Calculated properties

In the lab, In0.5Ga0.5N (alloy, wurtzite, P63mc) shows a band gap of 1.75 eV (film, 295 K, optical absorption). ordered In0.5Ga0.5N (space group P3m1, No. 156) (external pressure of 6 GPa) was studied in PBE+SOC, where its computed band gap equals 0.51 eV.

Within PBE+rVV10L, In8Se5S3 (space group P3m1) (+2.25% shear strain between [1-100] and [11-20]) is found to have a computed band gap of 0.41 eV.

When BaTiO3 (P4mm) is measured, the band gap is 3.2 eV (undoped). orthorhombic perovskite barium titanium oxide was studied in r2SCAN, where its computed band gap equals 2.86 eV.

Experimentally, SnSSe (alloy, P-3m1) has a band gap of 1.59 eV (nanostructure, diffuse reflectance). Within HSE06, Janus SnSSe is found to have a computed band gap of 1.36 eV.

Measurements on unstrained CdAs2 (I4122) find a band gap of 1.0 eV (298 K). cadmium diarsenide (space group I4122, No. 98) (biaxially strained by -1% in the (001) plane) was studied in LDA (remark: doubtful: the gap is so narrow that the bands may be crossed or inverted), where its computed band gap equals 0.12 eV.

scheelite-type silver pertechnetate (space group I41/a, No. 88) (uniaxial strain ε = +3% along [001]) was studied in HSE06, where its computed band gap equals 2.69 eV.

As measured, unstrained Ag2O (Pn-3m) has a band gap of 1.2 eV (approximate value). cubic argentous oxide (space group Pn-3m, No. 224) (uniaxial strain ε = -0.75% along [110]) was studied in HSE03, where its computed band gap equals 0.97 eV.

Measurements on unstrained GaP0.5As0.5 (alloy, F-43m) find a band gap of 2.05 eV. Within GW (G0W0@PBE), CuPt-ordered GaP0.5As0.5 (biaxially strained by -1% in the (0001) plane) is found to have a computed band gap of 1.80 eV.

hafnium germanate (space group P-4m2, No. 115) was studied in GW (G0W0@PBE), where its computed band gap equals 2.06 eV.

Within PBEsol, Cs2AgTaS4 (space group Fddd) (-1.5% uniaxial strain along [100]) is found to have a computed band gap of 2.50 eV.

ordered Si0.5Ge0.5C7 (space group Imm2, No. 44) (ε_biax = +3% in the (001) plane, all other strains zero) was studied in PBEsol+D3(BJ), where its computed band gap equals 1.48 eV.

Within LAK, Sn3ZnO4 (space group Cmmm, No. 65) is found to have a computed band gap of 0.00 eV.

In the lab, CdSe (P63mc) shows a band gap of 1.7 eV (bulk). wurtzite CdSe (space group P63mc) was studied in HSE06, where its computed band gap equals 1.31 eV.

Ag3In (space group P-6m2, No. 187) was studied in WC, where its computed band gap equals 0.00 eV.

ordered Hf0.5Ti0.5SiO4 (space group I-4m2, No. 119) was studied in LDA+U, where its computed band gap equals 2.84 eV.

Within r2SCAN, NbMoO5 (space group I4mm) is found to have a computed band gap of 0.00 eV.

bismuth orthovanadate (space group P4/nbm, No. 125) (biaxially strained by +1% in the (001) plane) was studied in r2SCAN, where its computed band gap equals 1.61 eV.

CsYGa4H4 (space group P2/m) was studied in r2SCAN, where its computed band gap equals 0.00 eV.

CoTiF6 (space group Fm-3m) (-3% biaxial strain in the (001) plane) was studied in PBEsol (remark: not the ground state), where its computed band gap equals 0.00 eV.

Within r2SCAN+D3(BJ), YSc2Ga2N5 (space group Imm2, No. 44) (uniaxial strain ε = -0.8% along [001]) is found to have a computed band gap of 1.27 eV.

ordered In0.5Ga0.5As0.5Sb0.5 (space group Pmm2, No. 25) (uniaxial strain ε = -0.75% along [010]) was studied in BLYP, where its computed band gap equals 0.00 eV.

Pb3Ti2SnO9 (space group Pm) (-1% biaxial strain in the (001) plane) was studied in PBEsol, where its computed band gap equals 2.18 eV.

Within MS2, In2GaAs3 (space group P63mc, No. 186) (ε_biax = +1% in the (0001) plane, all other strains zero) is found to have a computed band gap of 0.00 eV.

Within PBE, Sc2AlGaO6 (space group R3) (on the lattice of In2AlGaO6) is found to have a computed band gap of 3.55 eV.

Within B3LYP, InScN2 (space group P3m1) is found to have a computed band gap of 2.94 eV.

Within r2SCAN, a sheet of Ga3TeSeS is found to have a computed band gap of 2.18 eV.

Ga2AlSb3 (space group P3m1, No. 156) (biaxially strained by +2% in the (10-10) plane) was studied in HSEsol, where its computed band gap equals 0.67 eV.

Within HSE06, Y3GaN4 (space group P3m1, No. 156) is found to have a computed band gap of 1.73 eV.

Experimentally, unstrained SnSe (Pnma) has a band gap of 0.88 eV (polycrystal, 95% dense, UV-Vis-NIR reflectance). SnSe (space group Fm-3m) (on the lattice of GeSe) was studied in RPBE (remark: doubtful: the gap is so narrow that the bands may be crossed or inverted), where its computed band gap equals 0.11 eV.

In the lab, unstrained Al5C3N (alloy, P63/mmc) shows a band gap of 2.2 eV. Within PBE0@PBE, Al5C3N (space group P63/mmc) (+2% uniaxial strain along [0001]) is found to have a computed band gap of 2.99 eV.

Within HSE06, GeSi5 (space group P-3m1, No. 164) is found to have a computed band gap of 0.94 eV.

A 2D slab of MgGeI4 was studied in HSE06, where its computed band gap equals 3.17 eV.